AM05 gives Mg₂ScTaO₆ (space group #146) (ε_biax = +0.75% in the (0001) plane) a calculated VBM–CBM gap of 4.4 eV.
DFT-HSE06 predicts that La₃AlO (space group #221) (strained +2.25% in shear between [110] and [001]) has a calculated VBM–CBM gap of 0.0 eV.
HSE06+D3(BJ) gives SeS₂ (space group #5) a calculated VBM–CBM gap of 2.4 eV.
DD-PBE0 predicts that SrB2SiO6 (space group R-3) has a calculated VBM–CBM gap of 9.4 eV.
DFT-r2SCAN gives In₃Al₄P₄As₃ (space group #160) (at a pressure of 4 GPa) a calculated VBM–CBM gap of 1.1 eV.
HISS gives NiGe₂ (space group #58) (fixed PtGe₂ cell) a calculated VBM–CBM gap of 0.0 eV.
rev-vdW-DF2 predicts that wurtzite-derived Mg₂SbN₃ (space group #36) has a calculated VBM–CBM gap of 1.3 eV.
DFT-HSE06 predicts that ordered Cd₀.₅Mg₀.₅Se (space group #26) has a calculated VBM–CBM gap of 2.5 eV.
In experiments on Mg0.75Cd0.25Te (alloy, F-43m), the band gap is 2.8 eV (film). DFT-HSE06 gives ordered Mg₀.₇₅Cd₀.₂₅Te (space group #215) ([111] axis strained uniaxially by -1%) a calculated VBM–CBM gap of 2.7 eV.
DFT-HSE06 predicts that ScMoSnN (space group P-3m1) has a calculated VBM–CBM gap of 0.0 eV.
In the lab, LaRuSi3 (I4mm) shows a band gap of 0 eV (a metal, no gap). DFT-HSE06 gives LaRuSi₃ (space group #107) a calculated VBM–CBM gap of 0.0 eV.
r²SCAN+D3(BJ) predicts that SbP₃O₄F₄ (space group #1) (fixed SbAs₃O₄F₄ cell) has a calculated VBM–CBM gap of 3.7 eV.
DFT-r2SCAN predicts that Sc4In3N7 (space group R3m) (-3% uniaxial strain along [0001]) has a calculated VBM–CBM gap of 1.3 eV.
DFT-HSE06 gives Na₂CuAsSe₄ (space group #121) (fixed Na₂CuAsS₄ cell) a calculated VBM–CBM gap of 1.2 eV.
DD-r²SCANH gives ScGaAlN₃ (space group #44) (at a pressure of 2.5 GPa) a calculated VBM–CBM gap of 3.2 eV.
DFT-HSE06 gives NiAu₄Cd (space group #123) a calculated VBM–CBM gap of 0.0 eV.
r²SCAN+D3(BJ) predicts that ordered Cd₀.₇₅Zn₀.₂₅Se (space group #160) (at a pressure of 2 GPa) has a calculated VBM–CBM gap of 1.1 eV.
mTASK predicts that MgCdGe2As4 (space group I-4) (+2% uniaxial strain along [100], other dimensions held) has a calculated VBM–CBM gap of 1.2 eV.
DFT-HSE06 predicts that LaPtGe₃ (space group #107) ([001] axis strained uniaxially by +1.5%) has a calculated VBM–CBM gap of 0.0 eV.
Experiment gives Si0.5Ge0.5 (alloy, amorphous) an optical gap of 1.43 eV (film, hydrogenated a-Si,Ge:H, about 50 at.% Ge, magnetron sputtered, Tauc plot). r²SCANh predicts that ordered Si₀.₅Ge₀.₅ (space group #187) has a calculated VBM–CBM gap of 0.8 eV.
DFT-r2SCAN gives Cs3KLi2P2 (space group Pm) (+2.25% shear strain between [001] and [010]) a calculated VBM–CBM gap of 1.4 eV.
DFT-r2SCAN gives Ta₂Nb₂CN₃ (space group #25) a calculated VBM–CBM gap of 0.0 eV.
HSE12 predicts that CdAl₄P₄Se (space group #160) has a calculated VBM–CBM gap of 2.5 eV.
DFT-r2SCAN predicts that AuGaS2 (space group P42/m) (on the lattice of AuAlS2) has a calculated VBM–CBM gap of 2.9 eV.